Computed values

DD-RSH-CAM run on Ca2Ge3O8 (C2/m) finished: calculated bandgap = 6.87 eV
OFR2 run on Ni2Co3Ru5 intermetallic (Amm2), Amm2 configuration, 30% heteroatomic pairs finished: N(E) within ~0.2 eV of EF = 1.174 states/eV per atom, spin polarization near the Fermi level = -25.65 %, maximum local spin moment = 1.710 μB
MACE-MPA-0 (machine-learned potential) run on Ta3Co4Cu intermetallic (Pmmm) finished: ΔEf = -0.13 eV per atom
GGA-PBEsol run on silicon ditelluride (Pa-3) finished: N(E) within ~0.4 eV of EF = 0.538 states/eV per atom
GGA-PBEsol run on Fe6PtPdNi2 intermetallic (P4mm) finished: B0 = 204 GPa
HSE run on Cu2Cr3SbSe8 (R-3m), magnetic configuration: parallel finished: maximum local spin moment = 3.054 μB
r2SCAN+rVV10 run on iron lead telluride (Fe3PbTe2) (P6_3/mmc) finished: lowest ω_opt(Γ) (< 0 if imaginary) = -46.15 cm⁻¹
HSE run on molybdenum iridium silicide (MoIr5Si4) (P4/mmm) finished: ΔEf = -0.48 eV per atom
r²SCAN run on Na2ScSbSe2S2 (P2/m) finished: ΔEf = -1.33 eV per atom
GGA-PBEsol run on Ni2Cu intermetallic (P-3m1), under biaxial strain of -1.5% in the (0001) plane finished: N(E) within ~0.2 eV of EF = 1.305 states/eV per atom, average band velocity magnitude at EF = 2.552 10⁵ m/s, spin polarization near the Fermi level = -66.29 %, maximum local spin moment = 0.445 μB, orbital part of the moment on the most strongly magnetic element = 0.037 μB, strain energy per atom = 6.796 meV atom⁻¹
r²SCAN run on barium yttrium cobalt oxide (BaYCo2O5) (P4/mmm), without spin polarization finished: N(E) within ~0.2 eV of EF = 0.634 states/eV per atom, E − E(FM start) = 280.1 meV per Co atom
GGA-PBEsol run on potassium praseodymium sulfide (KPrS2) (R-3m) finished: cell volume per atom = 26.7 Å³ per atom; vs lab value: volume = 27.77 Å³/atom (302 K, diffraction)